DFT results

TlSe-type InTe | rSCAN | volume 33.4 Å³ per atom [measured: InTe (Fm-3m): volume = 29.22 Å³/atom (diffraction)]
Ba4Hg2As3P (space group Cm, monoclinic) | HSE06 | volume 32.1 Å³ per atom
In2Ga2BAs5 (space group I-4m2, tetragonal), (100) surface plane, film thickness 7.9 Å | LDA (remark: doubtful: the gap is so narrow that the bands may be crossed or inverted) | computed smallest direct gap 0.256 eV
Sc4Pt2AuAg (space group R-3m), (11-20) surface, 7.0 Å film | HSE06 | density of states within about 0.2 eV of the Fermi level 0.483 states/eV per atom
FrKCl2 (space group R-3m) | PET-MAD-S 1.6+D3(BJ) (machine-learned potential) | shear modulus (Hill average) 7.49 GPa | Young's modulus (Hill average) 19.29 GPa | elastic constant C11 23.68 GPa | elastic constant C12 8.05 GPa | elastic constant C13 12.11 GPa | elastic constant C33 25.76 GPa
NiGeO3 (space group R-3, rhombohedral), (0001) surface plane, film thickness 18.2 Å | CHGNet 0.3.0 (machine-learned potential) | surface energy 0.61 J/m²
CrSeBr (space group P3m1, trigonal) | rVV10 | net magnetic moment 1.00 μB per atom
Ti2TaMoCo8 (space group Pmm2, orthorhombic), Sc_{Ti} (next to 12 Co, 2 Ta and 2 Ti), on 1 of 4 sublattice sites | PBEsol | lattice constant a 4.658 Å | lattice constant b 4.669 Å | lattice constant c 6.603 Å | mean distance from the doped site to its 16 nearest neighbours 2.807 Å | change in volume per atom 1.133 %
Nb3S4 (space group P6_3/m, hexagonal), Cu_{Nb}, on 1 of 12 sublattice sites | HSE06 | density of states within about 0.4 eV of the Fermi level 0.255 states/eV per atom
Ti5MoBi2 (space group I4/mmm, tetragonal), Hf_{Ti} (14-fold site), on 1 of 20 sublattice sites | r²SCAN | density of states within about 0.4 eV of the Fermi level 0.855 states/eV per atom
ScTaO4 (space group Pmn2_1, orthorhombic), (100) surface plane, film thickness 7.8 Å | sX-LDA | computed smallest direct gap 5.779 eV
Ca2LaFe3O9 (space group P-3m1) | PBEsol+DMFT | largest lasting moment of a d shell in the paramagnet 3.941 μB | largest instantaneous moment of a d shell 4.073 μB
Ba2GeP2 (space group P2_1/c, monoclinic), Al_{Ge}, on 1 of 8 sublattice sites | M11 | net spin moment of the cell 1 μB | largest spin moment on one atom 0.147 μB
CsGaH4 (space group Pnma, orthorhombic), neutral V_{Ga}, 48-atom supercell | PBEsol | net spin moment of the cell 1 μB | largest spin moment on one atom 0.009 μB
Ba2CuAu3P8 (space group C2, monoclinic) | r²SCAN | hole mass (harmonic mean over directions) 0.234 m_e | energy of mixing from BaAu2P4 and BaCu2P4 in the Fddd structure 0.656 meV/atom
RuCoGaSi (space group F-43m, cubic), neutral Ru_{Co}, 32-atom supercell | mBEEF | density of states within about 0.4 eV of the Fermi level 0.314 states/eV per atom